crystal & space group & case & measured & method & remark & result \\
\hline
Co3 Ni1 Si8 & C2/m & +2% [100] uniaxial strain & - & GGA-PBE & - & maximum distance from Si to its first-shell neighbors 2.372 angstrom; mean transverse normal strain -0.522 % \\
wurtzite InAs & - & - & InAs (wurtzite, P63mc): band gap = 0.48 eV (nanostructure, 10 K, polarized photocurrent spectroscopy) & PBE0 & - & calculated bandgap 1.1 eV \\
PbCdSSe & R3m & - & - & GGA-PBEsol & - & ΔH$_f$ -0.4 eV/atom \\
galena (PbS) & Fm-3m & - & formation enthalpy = -98 kJ/mol (rock-salt) & MACE-MPA-0 (machine-learned potential) & doubtful: it includes the strain energy of another functional's geometry & ΔH$_f$ -0.5 eV/atom \\
As1 Cu1 H4 & Cmmm & 4 GPa & - & rev-vdW-DF2 & - & cell parameter a 5.867 angstrom; unit-cell edge length b 5.898 angstrom; lattice constant c 2.931 angstrom; theoretical density 4.666 g/cm^3; nearest-neighbor distance averaged over all atoms 1.781 angstrom; average distance from the As site to its 6 nearest neighbors 1.891 angstrom \\
O4 S1 Zn2 & P2/c & biaxially strained by +1.5% in the (001) plane, cell otherwise fixed & - & LDA & - & direction-averaged hole mass m$_h$ (harmonic mean) 0.632 mₑ; strain energy E$_s$ 2.944 meV atom⁻¹; half-trace of the in-plane stress tensor (compression negative) 2.273 GPa \\
perovskite CsCaF$_3$ & - & - & - & GGA-PBE & doubtful & direction-averaged hole mass m$_h$ (harmonic mean) 3.663 mₑ \\
18R-ZnS & - & - & ZnS (8-layer polytype, P63mc): volume = 19.71 Å³/atom (diffraction) & GGA-PBE & - & V/N 20 Å³/atom \\